First-principles data

HSE06 run on hexagonal Y₂ScAl₆ (P6/mmm) (remark: without LO-TO splitting) finished: top optical phonon = 406 cm⁻¹
LDA run on trigonal B₂Al₂P₃As (P3m1) (remark: without LO-TO splitting) finished: top optical phonon = 705 cm⁻¹
LDA run on Hg2Al (Cmmm) (remark: without LO-TO splitting) finished: top optical phonon = 176 cm⁻¹
HSE06 run on tetragonal TiTa₂Al₂ (P4/mbm) (remark: without LO-TO splitting) finished: top optical phonon = 482 cm⁻¹
PBEsol run on SnSTe (I212121) (remark: without LO-TO splitting) finished: top optical phonon = 313 cm⁻¹
PBEsol run on rhombohedral SnHg₄Se₂Te₃ (R3m), in the SnPb₄Se₂Te₃ lattice (remark: without LO-TO splitting) finished: top optical phonon = 150 cm⁻¹
PBEsol run on tetragonal CaMg₃La₂ (P4/mmm) (remark: without LO-TO splitting) finished: top optical phonon = 206 cm⁻¹
PBEsol run on tetragonal Fe₄Al₃ (I4/mmm) (remark: without LO-TO splitting) finished: top optical phonon = 378 cm⁻¹
PET-OMat-S (machine-learned potential) run on hexagonal Ni₂AgSn (P6₃/mmc) (remark: without LO-TO splitting) finished: top optical phonon = 228 cm⁻¹
EAM (force field) run on trigonal MgPd₃Au₂ (P3̄m1), in the MgPd₃Cu₂ lattice (remark: without LO-TO splitting) finished: top optical phonon = 373 cm⁻¹
r2SCAN run on tetragonal GaAlNAs (P4̄m2), in the GaAlNP lattice (remark: without LO-TO splitting) finished: top optical phonon = 597 cm⁻¹
r2SCAN+D3(BJ)-ATM run on rhombohedral Sr₃Bi₂O₈ (R3̄m) (remark: without LO-TO splitting) finished: top optical phonon = 736 cm⁻¹
PBEsol run on cubic Fr₂MoAgCl₆ (Fm3̄m), in the Fr₂MoAgBr₆ lattice (remark: without LO-TO splitting) finished: top optical phonon = 260 cm⁻¹
r2SCAN run on trigonal Ge₆SiC (P3m1), (0001) biaxial strain, ε_∥ = +1.5%, ε_⊥ = 0 (remark: without LO-TO splitting) finished: top optical phonon = 638 cm⁻¹
optPBE-vdW run on Na4AgCl5 (R-3m) (remark: without LO-TO splitting) finished: top optical phonon = 247 cm⁻¹
rVV10 run on 4H-SnS2 (P63mc), +0.75% shear strain between [1-100] and [11-20] (remark: without LO-TO splitting) finished: top optical phonon = 330 cm⁻¹ [observed: unstrained SnS2 (P-3m1): highest zone-centre phonon 339 cm⁻¹ (single crystal, room-temperature far-infrared reflectivity)]